First-principles data

CoAlSi (I4/mmm) by r²SCAN -> cell volume per atom 13.7 Å3/atom
SrB2O4 (P21/c) by r²SCAN -> cell volume per atom 10.1 Å3/atom [experiment: SrB2O4 (Pbcn): volume 12.26 Å³/atom (293 K, diffraction)]
ThPt₂ (Cmcm) by r²SCAN -> cell volume per atom 21.3 Å3/atom
SrAgSeF (P4/nmm) by r2SCAN+rVV10 -> cell volume per atom 19.8 Å3/atom